Calculated properties

According to GGA-PBEsol, Cd4Cu2S5O in C2/m has a volume per atom of 17.7 Å³ per atom.
According to r²SCAN, Ca2PdIrIn in Pmmn (Pmmn order with 0% unlike pairs) has a volume per atom of 22.6 Å³ per atom.
At the PET-OMat-S (machine-learned potential) level, Co6Mg3Al2Si in Immm (at 3 GPa) shows a volume per atom of 11.9 Å³ per atom.
At the r²SCAN level, B2Al5P7 in R3m (at 8 GPa) shows a volume per atom of 16.8 Å³ per atom.
At the GGA-PBEsol level, Lu6In2O in Fm-3m (+1% biaxial strain in the (001) plane) shows a volume per atom of 22.6 Å³ per atom.
According to LDA, InGa3As3Sb in P3m1 has a volume per atom of 25.1 Å³ per atom.
According to r²SCAN, Au3Hg2In3Se8 in P-4 has a volume per atom of 28.1 Å³ per atom.
Experiment gives K3FeO4 (Pnma) a volume of 17.15 Å³/atom (diffraction). According to r²SCAN, K3FeO4 in I4/mmm has a volume per atom of 17.4 Å³ per atom.
At the mBEEF level, AgCu in P4/mmm shows a volume per atom of 14.5 Å³ per atom.
According to GGA-PBEsol, Ti4CoCu8Al3 in P4/mmm (-0.8% biaxial strain in the (001) plane) has a volume per atom of 13.1 Å³ per atom.
At the MS1 level, Nb2MoAl in Pm-3m shows a volume per atom of 16.8 Å³ per atom.
According to GFN1-xTB (tight binding), W2MoSe6 in P-6m2 (at 2 GPa) has a volume per atom of 19.0 Å³ per atom.
At the CHGNet 0.3.0 (machine-learned potential) level, Cu4ScInAl2S4Se4 in C2 (+1% biaxial strain in the (100) plane) shows a volume per atom of 21.8 Å³ per atom.
According to SevenNet-l3i5 (machine-learned potential), LiCuSe in P63/mmc has a volume per atom of 17.1 Å³ per atom.
Experimentally, Si (Fd-3m) has a volume of 20.02 Å³/atom (diffraction). At the r²SCAN level, simple cubic elemental silicon shows a volume per atom of 16.2 Å³ per atom.
According to EAM (force field), Fe4Ni5 in I4/m (at 10 GPa) has a volume per atom of 10.5 Å³ per atom.
At the MACE-MPA-0 (machine-learned potential) level, CdTiSi2O7 in C2 shows a volume per atom of 11.8 Å³ per atom.
According to r²SCAN, V4Si2CN in P-3m1 has a volume per atom of 11.1 Å³ per atom.
According to GGA-PBEsol, Zn5NiSe8 in F-43m has a volume per atom of 20.3 Å³ per atom.
According to GGA-PBEsol, Ga2AlN2P in Imm2 (+0.5% biaxial strain in the (010) plane) has a volume per atom of 13.8 Å³ per atom.
According to r²SCAN, Mn2Pt10AsP in I4/mmm (no spin) has a volume per atom of 15.1 Å³ per atom.
At the HSE level, YLuN2 in P-3m1 (+2.4% biaxial strain in the (0001) plane) shows a volume per atom of 14.6 Å³ per atom.
At the GGA-PBEsol level, PbZn4S3Se2 in R3m shows a volume per atom of 22.9 Å³ per atom.
According to PET-OMat-S (machine-learned potential), AgHg2AlSe4 in I-42m has a volume per atom of 28.0 Å³ per atom.